{"compound": "SiSn", "space_group": "P63mc", "method": "HSE", "elastic Debye temperature [K]": 343.1}
{"compound": "AuYTe2", "space_group": "R-3m", "method": "MS0", "density of states within about 0.2 eV of the Fermi level [states/eV per atom]": 0.045}
{"compound": "C4H10F4GeS2", "space_group": "P21/c", "system": "at 1.5 GPa", "method": "HISS", "remark": "doubtful", "electron effective mass [electron masses]": 2.99}
{"compound": "HgSn2MgTe4", "space_group": "P2/m", "method": "PET-MAD-S 1.6 (machine-learned potential)", "volume [Å³ per atom]": 30}
{"compound": "vacancy-ordered double perovskite rubidium hexachloroplatinate(IV)", "system": "+1% biaxial strain in the (001) plane", "method": "r2SCAN+D3(BJ)-ATM", "energy relative to the unstrained cell [meV/atom]": 0.445, "mean in-plane stress, positive in tension [GPa]": 0.260}
{"compound": "ZrYBa2O6", "space_group": "C2/m", "system": "+1.5% biaxial strain in the (010) plane", "method": "r²SCAN", "lattice constant a [Å]": 10.68, "lattice constant b [Å]": 5.999, "lattice constant c [Å]": 6.201, "density [g/cm³]": 5.649, "mean distance to the nearest neighbour [Å]": 2.256, "shortest distance from Zr to its first shell of neighbours [Å]": 2.100}
{"compound": "AgRu4Ir", "space_group": "P3m1", "method": "PBEsol+SOC", "density of states within about 0.2 eV of the Fermi level [states/eV per atom]": 0.884}
{"compound": "Al6PtCo3Ru2", "space_group": "P4/mmm", "method": "DFT-LDA", "density of states within about 0.4 eV of the Fermi level [states/eV per atom]": 0.553, "largest spin moment on one atom [μB]": 0.000}
{"compound": "Ta3TiMo2Pt2", "space_group": "I4mm", "method": "MACE-MPA-0 (machine-learned potential)", "volume [Å³ per atom]": 17}
{"compound": "CsCl-type iron monoaluminide", "system": "+2% uniaxial strain along [110], other dimensions held", "measured": "unstrained FeAl (Pm-3m): band gap 0 eV (metallic, no gap)", "method": "HSE", "theoretical band gap [eV]": 0.0}
{"compound": "CsCa2BiO5", "space_group": "Immm", "method": "HSE", "formation energy [eV per atom]": -1.9}
{"compound": "Pd8PtLa3", "space_group": "R-3m", "method": "r2SCAN+SOC", "density of states within about 0.4 eV of the Fermi level [states/eV per atom]": 0.505}
{"compound": "TiNi5", "space_group": "C2/m", "method": "r²SCAN", "density [g/cm³]": 8.498, "mean distance to the nearest neighbour [Å]": 2.471, "lattice constant a [Å]": 7.941, "lattice constant b [Å]": 3.536, "lattice constant c [Å]": 5.014, "β of the conventional cell [°]": 108.6}
{"compound": "In5GaN3As3", "space_group": "P3m1", "method": "rev-vdW-DF2", "remark": "doubtful: it includes the strain energy of another functional's geometry", "formation energy [eV per atom]": 0.2}
{"compound": "Pd8Hf", "space_group": "I4/mmm", "method": "MACE-MPA-0 (machine-learned potential)", "shear modulus (Hill average) [GPa]": 54.81, "Young's modulus (Hill average) [GPa]": 147.3, "elastic constant C11 [GPa]": 248.7, "elastic constant C12 [GPa]": 90.23, "elastic constant C13 [GPa]": 135.9, "elastic constant C33 [GPa]": 194.8}
{"compound": "chalcopyrite AgGaS2", "space_group": "I-42d", "system": "+3% uniaxial strain along [100], other dimensions held", "method": "SOGGA11", "energy relative to the unstrained cell [meV/atom]": -9.170, "uniaxial stress, positive in tension [GPa]": 0.736}